First-principles data

In2SnS (I-42d) by r²SCAN+rVV10 -> V/N 30.5 A^3/atom
Cu(C<sub>4</sub>H<sub>4</sub>N<sub>2</sub>)(NO<sub>3</sub>)<sub>2</sub>·2H<sub>2</sub>O (C2/c, No. 15) by r²SCAN+rVV10, from the elastic constants -> polycrystalline longitudinal sound velocity 4.68 km s⁻¹, polycrystalline shear wave velocity v<sub>s</sub> 2.55 km s⁻¹, elastic Debye temperature 391 K
monticellite (CaMgSiO<sub>4</sub>) (Pnma, No. 62) by r2SCAN -> V/N 12.1 A^3/atom; vs measured: volume = 12.24 Å³/atom (diffraction)
CsCOF<sub>3</sub> (P2<sub>1</sub>/c, No. 14) by r2SCAN -> V/N 18.2 A^3/atom
Co2B (I4/mcm) by r2SCAN -> ρ<sub>calc</sub> 8.29 g/cm^3, energy above the lowest-energy combination of other phases 11 meV per atom, E<sub>coh</sub> 5.40 eV atom⁻¹, electronic density of states at the Fermi level N(E<sub>F</sub>) 0.41 per eV per atom; vs measured: density = 8100 kg/m³
Ca<sub>4</sub>H<sub>6</sub>O (P4<sub>2</sub>/nmc, No. 137) by HSE06 -> elastic modulus E at the HSE06 level 77 GPa, modulus of rigidity from HSE06 31 GPa, B (HSE06) 49 GPa, specific modulus 40.4 GPa cm³/g
Ba<sub>2</sub>ScSbO<sub>6</sub> (Fm-3m, No. 225) by HSE06 -> calculated direct gap E<sub>g</sub>^dir 5.40 eV; vs measured: band gap = 4.2 eV (powder, diffuse reflectance)
InMo<sub>3</sub>Se<sub>3</sub> (P6<sub>3</sub>/m, No. 176) by r2SCAN -> net magnetization 0.00 μB per atom
Ti<sub>2</sub>Ni<sub>3</sub>Zn (P-3m1, No. 164) by r²SCAN+DMFT at 600 K with a fixed double counting, paramagnetic -> E<sub>g</sub> (DMFT, paramagnetic) 0.0 eV, mass enhancement m*/m from DFT+DMFT 1.22, Sommerfeld coefficient γ per formula unit from DMFT 12.8 mJ/(mol K²), highest DMFT-calculated instantaneous local moment along the quantization axis 1.62 Bohr magnetons, largest long-lived local moment along one axis in paramagnetic DMFT 0.13 Bohr magnetons
ScNi<sub>5</sub> (F-43m, No. 216) by r2SCAN -> ρ<sub>calc</sub> 7.69 g/cm^3, energy above the lowest-energy combination of other phases 41 meV per atom, E<sub>coh</sub> 4.78 eV atom⁻¹, electronic density of states at the Fermi level N(E<sub>F</sub>) 1.06 per eV per atom
InS (Pnnm, No. 58) by r2SCAN -> V/N 24.9 A^3/atom; vs measured: volume = 23.29 Å³/atom (diffraction)
Ti<sub>2</sub>CuSi<sub>4</sub> (Cmcm, No. 63) by r2SCAN -> V/N 13.8 A^3/atom
MgBe2Te3 (Cc) by r²SCAN+rVV10 -> bulk modulus B<sub>0</sub> 52 GPa
NaCaP (F-43m, No. 216), (110)-oriented surface by r²SCAN+rVV10 -> ionization potential 3.99 eV
zuktamrurite (FeP<sub>2</sub>) by r2SCAN -> net magnetization 0.00 μB per atom
Li4Fe3GaO8 (R-3m) by r²SCAN+U -> shear modulus 80 GPa, elastic modulus (E) 201 GPa
half-Heusler ZrPdSn by r2SCAN -> relative energy of the ZrBeSi-type structure 163 meV per atom
Cd<sub>2</sub>Zn<sub>2</sub>TeSe<sub>3</sub> (C2, No. 5) by r²SCAN+rVV10 -> ρ<sub>calc</sub> 5.62 g/cm^3, energy above the lowest-energy combination of other phases 25 meV per atom, E<sub>coh</sub> 2.78 eV atom⁻¹
Ir<sub>2</sub>O<sub>5</sub> (C2/c, No. 15) by r2SCAN -> calculated band gap 0.00 eV
Li4P2O8·4H2O (P21/c) by r²SCAN+rVV10 -> net magnetization 0.00 μB per atom
LiLa<sub>2</sub>RuO<sub>6</sub> (P2<sub>1</sub>/c, No. 14) by r2SCAN -> maximal altermagnetic spin-splitting energy 0.15 eV, average AM spin splitting 0.020 eV, energy of the lowest non-altermagnetic order relative to the lowest altermagnetic order -2.9 meV per magnetic atom
Cu2CdSiTe2S2 (C2) by HSE06+D3 -> calculated direct gap E<sub>g</sub>^dir 1.82 eV, calculated E<sub>g</sub> (with SOC) 1.75 eV, ρ<sub>calc</sub> 5.45 g/cm^3, energy above the lowest-energy combination of other phases 40 meV per atom
ZnSn(BO<sub>3</sub>)<sub>2</sub> (R-3, No. 148) by r2SCAN -> bulk modulus B<sub>0</sub> 170 GPa
CrAlB (Cmcm, No. 63) by r2SCAN -> ρ<sub>calc</sub> 4.91 g/cm^3, energy above the lowest-energy combination of other phases 1 meV per atom, E<sub>coh</sub> 4.75 eV atom⁻¹, electronic density of states at the Fermi level N(E<sub>F</sub>) 0.27 per eV per atom